Computed values

pertechnetyl fluoride in P-421m / hybrid DFT (HSE06) / theoretical minimum vertical gap between the valence and conduction bands 3.83 eV
Cs2PaTaO6 in Fm-3m / hybrid DFT (HSE06) / theoretical minimum vertical gap between the valence and conduction bands 4.63 eV
zinc-blende magnesium telluride / hybrid DFT (HSE06) / theoretical minimum vertical gap between the valence and conduction bands 3.33 eV; vs measured: band gap 3.4 eV (zincblende, direct, low temperature)
stibioclaudetite (SbAsO3) in P21/c / r2SCAN+rVV10 / theoretical minimum vertical gap between the valence and conduction bands 3.88 eV
UPb2O5 in C2/c / DFT (r2SCAN) / theoretical minimum vertical gap between the valence and conduction bands 1.81 eV
tungsten dioxydiiodide in Imm2 / r2SCAN+rVV10 / theoretical minimum vertical gap between the valence and conduction bands 0.37 eV
InKTe2 in I4/mcm / DFT (PBE) / theoretical minimum vertical gap between the valence and conduction bands 1.18 eV
BaRaS2 in R-3m / hybrid DFT (HSE06) / theoretical minimum vertical gap between the valence and conduction bands 3.28 eV / D_calc 5.16 g/cc / E_hull (compound itself excluded from the hull) 3 meV/atom
LaLiSiS4 in Ama2 / hybrid DFT (HSE06) / theoretical minimum vertical gap between the valence and conduction bands 3.55 eV; vs measured: band gap 3.71 eV
TiBeRb2O4 in Cc / hybrid DFT (HSE06) / theoretical minimum vertical gap between the valence and conduction bands 5.97 eV
NaRbAsH in P3m1 / r2SCAN+rVV10 / theoretical minimum vertical gap between the valence and conduction bands 1.46 eV
arsenic trisulfide in C2 / hybrid DFT (HSE06) / theoretical minimum vertical gap between the valence and conduction bands 2.27 eV; vs measured: As2S3 (phase not stated): smallest direct gap 2.9 eV (single crystal, 10 K, strong direct-transition edge, optical absorption)
SnBaAg2Se4 in I222 / hybrid DFT (HSE06) / theoretical minimum vertical gap between the valence and conduction bands 1.13 eV
Mg2Cu2Se3 in R-3m / HSE06+D3 / theoretical minimum vertical gap between the valence and conduction bands 2.26 eV / D_calc 5.55 g/cc / E_hull (compound itself excluded from the hull) 7 meV/atom
SrAtF in P4/nmm / hybrid DFT (HSE06) / theoretical minimum vertical gap between the valence and conduction bands 4.21 eV
Cd2SeCl2 in I-4m2 / r2SCAN+rVV10 / theoretical minimum vertical gap between the valence and conduction bands 2.05 eV
TlAlSe2 in I4/mcm / hybrid DFT (HSE06) / theoretical minimum vertical gap between the valence and conduction bands 1.02 eV
RaTa2N4 in Amm2 / DFT (r2SCAN) / theoretical minimum vertical gap between the valence and conduction bands 0.43 eV
AgSr2LiSb2 in P-6m2 / hybrid DFT (HSE06) / theoretical minimum vertical gap between the valence and conduction bands 1.31 eV
Sc4O4(OH)3F in Pm / DFT (r2SCAN) / theoretical minimum vertical gap between the valence and conduction bands 4.17 eV
CdCaSbBr in P-3m1 / HSE06+D3 / theoretical minimum vertical gap between the valence and conduction bands 1.70 eV / D_calc 5.06 g/cc / E_hull (compound itself excluded from the hull) 36 meV/atom
pyrite-type tin dioxide in Pa-3 / hybrid DFT (HSE06) / theoretical minimum vertical gap between the valence and conduction bands 2.68 eV; vs measured: SnO2 (P42/mnm): band gap 3.6 eV (bulk)
TaHg2RbF8 in P-31c / hybrid DFT (HSE06) / theoretical minimum vertical gap between the valence and conduction bands 5.98 eV / theoretical band gap including spin-orbit coupling 5.96 eV / D_calc 4.70 g/cc / E_hull (compound itself excluded from the hull) 64 meV/atom
AuNaTe in Cmcm / DFT (r2SCAN) / theoretical minimum vertical gap between the valence and conduction bands 2.10 eV
ZnLiKO2 in P3m1 / DFT (r2SCAN) / theoretical minimum vertical gap between the valence and conduction bands 2.40 eV
thallium pertechnetate in Pnma / hybrid DFT (HSE06) / theoretical minimum vertical gap between the valence and conduction bands 3.46 eV / theoretical band gap including spin-orbit coupling 3.30 eV
Mg5Na4Se5Cl4 in Pmmn / hybrid DFT (HSE06) / theoretical minimum vertical gap between the valence and conduction bands 2.85 eV
InBeCsF4 in Pnma / hybrid DFT (HSE06) / theoretical minimum vertical gap between the valence and conduction bands 5.14 eV
RbSbB2O6 in Pmn21 / hybrid DFT (HSE06) / theoretical minimum vertical gap between the valence and conduction bands 5.27 eV
ZnAl2GeN4 in Pc / r2SCAN+rVV10 / theoretical minimum vertical gap between the valence and conduction bands 3.39 eV
HgZnS4C4N4 in I-4 / hybrid DFT (HSE06) / theoretical minimum vertical gap between the valence and conduction bands 3.94 eV
PtO2 in Pnma / DFT (r2SCAN) / theoretical minimum vertical gap between the valence and conduction bands 1.23 eV